r²SCAN gives the (0001) facet of Ni5Sb4O15 (space group P-3, #147) a non-dissociative H2O adsorption energy with the r2SCAN functional of -0.89 eV. RPBE gives the (001) facet of Pd5Hg (space group Cm, #8) (slab: large) (remark: relaxed again to a volume 12% larger than its try's) a H adsorption energy (RPBE) of -0.13 eV, a S adsorption energy (RPBE) of -0.30 eV and a ΔE_H* − ΔE_S* (RPBE) of 0.18 eV. r²SCAN gives Y4Mg3Si2 (space group P2/m) a volume of 25.0 Å^3/atom. HSE06 predicts that In2Se2S (space group R3m, #160) has a calculated band gap E_g of 1.58 eV. r²SCAN gives a dilute Ga solute in ScGe (space group Pnma) a ΔH_sol(Ga) of -0.27 eV, an E_sol(Ga) at the solubility limit of 0.15 eV, a ΔV_rel(Ga) of 1.3 Å^3 and a heat of solution at saturation minus that from the element of 0.42 eV. HSE06 predicts that ordered W0.5Mo0.5Se2 (space group Pmma, #51) has a calculated band gap E_g of 1.41 eV. When W0.5Mo0.5Se2 (monolayer, P63/mmc) is measured, the optical gap is 1.63 eV (monolayer, 12 K, photoluminescence). the study of a defect (r²SCAN, against HSE06's band edges) predicts that a N atom occupying an O lattice site in La2Pd2O5 (space group P4_2/m, #84) has a defect formation energy E_f (E_F at midgap, most favorable chemical potentials) of 3.02 eV. r²SCAN gives the (010) facet of CaGdSc4O8 (space group Pmn2_1, #31) a WF of 3.28 eV. the study of adsorption in HSE06 (starting from r²SCAN's structures) predicts that the (31-1) facet of Y2Hf2N3 (space group C2/m, #12) has a HSE06 adsorption energy of O of -2.69 eV. HSE06 gives 1T'-WTe2 (space group P2_1/m, #11) a calculated band gap E_g of 0.00 eV. Experiment gives WTe2 (1T' monolayer, Pmn21) a band gap of 0.06 eV (monolayer, film, doped, ARPES). r²SCAN gives KInO2 (space group R-3m, #166) a crystal density of 5.33 g cm⁻³ and a crystal binding energy relative to isolated atoms of 4.04 eV atom⁻¹. r²SCAN predicts that HfAg (space group Cmcm, #63) has a crystal density of 12.12 g cm⁻³, a crystal binding energy relative to isolated atoms of 4.55 eV atom⁻¹ and a Fermi-level density of states of 0.886 per eV per atom.